Computed values

When BaSrHfSnO6 (space group F-43m) is calculated with DFT-PBEsol, the unit-cell edge length a is 8.222 angstrom, the density is 7.387 g cm⁻³ and the average distance from each atom to its closest neighbor is 2.225 angstrom. We ran DFT-PBE on Cu2Pt (space group No. 164) and found that its unit-cell edge length a is 2.705 angstrom, its c lattice constant is 6.366 angstrom, its density is 13.26 g cm⁻³ and its average distance from each atom to its closest neighbor is 2.585 angstrom. We ran DFT-PBE on rhombohedral barium titanium oxide (-1% uniaxial deformation along [0001]) and found that its unit-cell edge length a is 5.754 angstrom, its c lattice constant is 7.026 angstrom, its density is 5.767 g cm⁻³, its average distance from each atom to its closest neighbor is 2.060 angstrom, its minimum first-shell distance around O is 1.877 angstrom and its maximum first-shell O–neighbour separation r_max is 1.877 angstrom. Experiment gives unstrained BaTiO3 (P4mm) a density of 6.08 g/cm³. Experiment gives unstrained BaTiO3 (R3m) a = 5.654, c = 6.954 Å (diffraction). When GeSb2Se2Te2 (space group No. 119) (at p = 1 GPa) is calculated with DFT (r2SCAN), the unit-cell edge length a is 5.896 angstrom, the c lattice constant is 11.24 angstrom, the density is 6.196 g cm⁻³, the average distance from each atom to its closest neighbor is 2.862 angstrom, the minimum first-shell distance around Se is 2.776 angstrom and the maximum first-shell Se–neighbour separation r_max is 2.948 angstrom. When SnSi4Ge5 (space group I-4m2) (-3.6% biaxial strain in the (001) plane) is calculated with DFT-PBE, the unit-cell edge length a is 3.896 angstrom, the c lattice constant is 29.36 angstrom, the density is 4.428 g cm⁻³, the average distance from each atom to its closest neighbor is 2.420 angstrom, the minimum first-shell distance around Ge is 2.394 angstrom and the maximum first-shell Ge–neighbour separation r_max is 2.589 angstrom. When LiInCo4Se8 (space group F-43m) is calculated with DFT-PBEsol, the unit-cell edge length a is 10.21 angstrom, the density is 6.179 g cm⁻³ and the average distance from each atom to its closest neighbor is 2.391 angstrom. When TiCu4S4 (space group No. 121) (at p = 10 GPa) is calculated with DFT-PBEsol, the unit-cell edge length a is 5.214 angstrom, the c lattice constant is 10.14 angstrom, the density is 5.184 g cm⁻³, the average distance from each atom to its closest neighbor is 2.205 angstrom, the minimum first-shell distance around S is 2.182 angstrom and the maximum first-shell S–neighbour separation r_max is 2.264 angstrom. We ran DFT-PBEsol on NbW3O8 (space group Cmmm) and found that its unit-cell edge length a is 6.989 angstrom, its unit-cell edge length b is 6.998 angstrom, its c lattice constant is 5.510 angstrom, its density is 9.518 g cm⁻³, its average distance from each atom to its closest neighbor is 1.990 angstrom and its minimum first-shell distance around O is 1.939 angstrom. When MgHgSeTe (space group No. 160) is calculated with DFT-PBEsol, the unit-cell edge length a is 4.436 angstrom, the c lattice constant is 21.45 angstrom, the density is 5.879 g cm⁻³, the average distance from each atom to its closest neighbor is 2.677 angstrom, the minimum first-shell distance around Hg is 2.675 angstrom and the maximum first-shell Hg–neighbour separation r_max is 2.774 angstrom. We ran PBE+U on Co2BaNaF7 (space group No. 74) and found that its unit-cell edge length a is 7.619 angstrom, its unit-cell edge length b is 7.852 angstrom and its c lattice constant is 10.81 angstrom. We ran DFT-PBEsol on AlGaIn2O6 (space group No. 146) (at p = 2 GPa) and found that its unit-cell edge length a is 5.162 angstrom, its c lattice constant is 13.99 angstrom, its density is 6.517 g cm⁻³, its average distance from each atom to its closest neighbor is 1.957 angstrom, its minimum first-shell distance around In is 2.096 angstrom and its maximum first-shell In–neighbour separation r_max is 2.287 angstrom. We ran DFT-PBE on Co2Ir (space group No. 156) (-1% uniaxial deformation along [1-100]) and found that its unit-cell edge length a is 2.626 angstrom, its c lattice constant is 12.31 angstrom, its density is 13.91 g cm⁻³, its average distance from each atom to its closest neighbor is 2.526 angstrom, its minimum first-shell distance around Co is 2.458 angstrom and its maximum first-shell Co–neighbour separation r_max is 2.653 angstrom. When Ti2BiLaO6 (space group No. 123) (at p = 4 GPa) is calculated with DFT-PBEsol, the unit-cell edge length a is 3.881 angstrom, the c lattice constant is 7.874 angstrom, the density is 7.554 g cm⁻³, the average distance from each atom to its closest neighbor is 2.101 angstrom, the minimum first-shell distance around Ti is 1.945 angstrom and the maximum first-shell Ti–neighbour separation r_max is 1.987 angstrom. When ZrHf3S5Se3 (space group No. 6) is calculated with PBE+D3(BJ), the unit-cell edge length a is 6.315 angstrom, the unit-cell edge length b is 3.652 angstrom, the c lattice constant is 11.76 angstrom, the density is 6.268 g cm⁻³, the average distance from each atom to its closest neighbor is 2.567 angstrom and the angle β between the conventional lattice vectors a and c is 90.03 degrees. When ZnMg2O3 (space group No. 12) (C2/m ordering, 50% unlike pairs) is calculated with DFT (r2SCAN), the unit-cell edge length a is 15.51 angstrom, the unit-cell edge length b is 2.988 angstrom, the c lattice constant is 5.172 angstrom, the density is 4.760 g cm⁻³, the average distance from each atom to its closest neighbor is 2.101 angstrom and the angle β between the conventional lattice vectors a and c is 109.4 degrees. We ran DFT-PBE on germanium(IV) selenide (GeSe2) (space group No. 43) (+1.5% (001) biaxial strain) and found that its unit-cell edge length a is 11.93 angstrom, its unit-cell edge length b is 24.51 angstrom, its c lattice constant is 8.346 angstrom, its density is 3.764 g cm⁻³, its average distance from each atom to its closest neighbor is 2.399 angstrom and its minimum first-shell distance around Ge is 2.397 angstrom. As measured, unstrained GeSe2 (amorphous) has a density of 4.16 g/cm³ (293 K). When W3NbS8 (space group No. 25) (-0.5% (010) biaxial strain) is calculated with PBE+D3(BJ), the unit-cell edge length a is 3.173 angstrom, the unit-cell edge length b is 12.00 angstrom, the c lattice constant is 5.505 angstrom, the density is 7.140 g cm⁻³, the average distance from each atom to its closest neighbor is 2.410 angstrom and the minimum first-shell distance around S is 2.402 angstrom. We ran DFT-PBE on Pd2SiGe (space group P21) (-1% uniaxial strain along [010]) and found that its unit-cell edge length a is 4.980 angstrom, its unit-cell edge length b is 4.675 angstrom, its c lattice constant is 5.463 angstrom, its density is 8.241 g cm⁻³, its average distance from each atom to its closest neighbor is 2.493 angstrom and its minimum first-shell distance around Pd is 2.435 angstrom. We ran DFT-PBEsol on HgK2O2 (space group No. 139) (-0.5% uniaxial deformation along [110]) and found that its unit-cell edge length a is 3.883 angstrom, its c lattice constant is 13.96 angstrom, its density is 4.903 g cm⁻³, its average distance from each atom to its closest neighbor is 2.241 angstrom, its minimum first-shell distance around O is 1.981 angstrom and its maximum first-shell O–neighbour separation r_max is 1.981 angstrom. As measured, unstrained HgK2O2 (I4/mmm) has a = 3.928, c = 13.88 Å (diffraction). We ran DFT-PBEsol on Sr2Ga3Al5 (space group P2) and found that its unit-cell edge length a is 6.212 angstrom, its unit-cell edge length b is 6.230 angstrom, its c lattice constant is 6.306 angstrom, its density is 4.036 g cm⁻³, its average distance from each atom to its closest neighbor is 2.744 angstrom and its angle β between the conventional lattice vectors a and c is 118.9 degrees. When Pb4C3Ge (space group No. 38) (-1% (010) biaxial strain) is calculated with DFT (r2SCAN), the unit-cell edge length a is 3.835 angstrom, the unit-cell edge length b is 8.043 angstrom, the c lattice constant is 11.23 angstrom, the density is 8.985 g cm⁻³, the average distance from each atom to its closest neighbor is 2.358 angstrom and the minimum first-shell distance around C is 2.288 angstrom. We ran DFT (r2SCAN) on cubic LaAlO3 (space group Pm-3m) (-1.6% uniaxial strain along [111]) and found that its unit-cell edge length a is 3.772 angstrom, its density is 6.622 g cm⁻³, its average distance from each atom to its closest neighbor is 2.039 angstrom, its minimum first-shell distance around Al is 1.886 angstrom, its maximum first-shell Al–neighbour separation r_max is 1.886 angstrom and its ⟨ε_⊥⟩ is 0.305 %. Experiment gives unstrained LaAlO3 (perovskite, Pm-3m) a = 3.78 Å. Experiment gives unstrained LaAlO3 (pseudocubic perovskite, R-3c) a density of 6.51 g/cm³ (single crystal, 298 K). We ran DFT-PBEsol on WTa2C3 (space group No. 12) (-1% (001) biaxial strain) and found that its unit-cell edge length a is 13.44 angstrom, its unit-cell edge length b is 3.089 angstrom, its c lattice constant is 6.262 angstrom, its density is 15.24 g cm⁻³, its average distance from each atom to its closest neighbor is 2.178 angstrom and its minimum first-shell distance around C is 2.173 angstrom. When NbScLi4N4 (space group No. 10) (-2% uniaxial deformation along [100]) is calculated with DFT-PBEsol, the unit-cell edge length a is 5.279 angstrom, the unit-cell edge length b is 3.177 angstrom, the c lattice constant is 5.512 angstrom, the density is 3.981 g cm⁻³, the average distance from each atom to its closest neighbor is 2.026 angstrom and the minimum first-shell distance around N is 1.967 angstrom. We ran DFT-PBE on PtCoFe6 (space group No. 123) (-3.6% uniaxial deformation along [110]) and found that its unit-cell edge length a is 4.062 angstrom, its c lattice constant is 5.923 angstrom, its density is 10.02 g cm⁻³, its average distance from each atom to its closest neighbor is 2.490 angstrom, its minimum first-shell distance around Co is 2.467 angstrom and its maximum first-shell Co–neighbour separation r_max is 2.467 angstrom. We ran DFT-PBEsol on copper cobalt tin selenide (Cu2CoSnSe4) (space group No. 42) (+3% uniaxial deformation along [001]) and found that its unit-cell edge length a is 7.829 angstrom, its unit-cell edge length b is 7.875 angstrom, its c lattice constant is 11.39 angstrom, its density is 5.871 g cm⁻³, its average distance from each atom to its closest neighbor is 2.376 angstrom and its minimum first-shell distance around Sn is 2.634 angstrom. In experiments on unstrained Cu2CoSnSe4 (tetragonal, I-42m), the density is 5.6699 g/cm³ (X-ray density). We ran PBE+D3(BJ) on AlBNP (space group No. 187) (at p = 4 GPa) and found that its unit-cell edge length a is 3.143 angstrom, its c lattice constant is 6.239 angstrom, its density is 2.575 g cm⁻³, its average distance from each atom to its closest neighbor is 1.814 angstrom, its minimum first-shell distance around Al is 1.814 angstrom and its maximum first-shell Al–neighbour separation r_max is 1.814 angstrom. We ran DFT-PBE on Cu2S (space group Fm-3m) and found that its unit-cell edge length a is 5.581 angstrom, its density is 6.082 g cm⁻³ and its average distance from each atom to its closest neighbor is 2.417 angstrom. Experimentally, it has a = 5.725 Å (high digenite, cubic) and a density of 5.6 g/cm³ (β, cubic CaF2 type). We ran DFT-PBE on Ni4Co2FeMn (space group No. 25) (-1% uniaxial deformation along [100]) and found that its unit-cell edge length a is 3.539 angstrom, its unit-cell edge length b is 5.015 angstrom, its c lattice constant is 5.043 angstrom, its density is 8.598 g cm⁻³, its average distance from each atom to its closest neighbor is 2.490 angstrom and its minimum first-shell distance around Co is 2.476 angstrom. We ran DFT-PBEsol on Cu2Ni2N (space group No. 123) (-0.8% uniaxial deformation along [110]) and found that its unit-cell edge length a is 3.764 angstrom, its c lattice constant is 3.645 angstrom, its density is 8.311 g cm⁻³, its average distance from each atom to its closest neighbor is 2.006 angstrom, its minimum first-shell distance around Ni is 1.823 angstrom and its maximum first-shell Ni–neighbour separation r_max is 2.679 angstrom. When kyanite (Al2SiO5) (at p = 1.5 GPa) is calculated with DFT (r2SCAN), the unit-cell edge length a is 5.553 angstrom, the unit-cell edge length b is 7.104 angstrom, the c lattice constant is 7.832 angstrom, the density is 3.699 g cm⁻³, the average distance from each atom to its closest neighbor is 1.715 angstrom and the minimum first-shell distance around Si is 1.621 angstrom. In experiments on Al2SiO5 (P-1), a = 7.126, b = 7.852, c = 5.572 Å (single crystal, single-crystal X-ray diffraction, on the paper's own axes). In experiments on Al2SiO5 (kyanite, P-1) at ambient pressure, the density is 3.6 g/cm³ (specific gravity). We ran DFT-PBEsol on rock-salt hafnium(III) nitride and found that its unit-cell edge length a is 4.490 angstrom, its density is 14.12 g cm⁻³, its average distance from each atom to its closest neighbor is 2.245 angstrom, its minimum first-shell distance around N is 2.245 angstrom and its maximum first-shell N–neighbour separation r_max is 2.245 angstrom. Experimentally, it has a = 4.51 Å (cubic, powder) and a density of 14 g/cm³.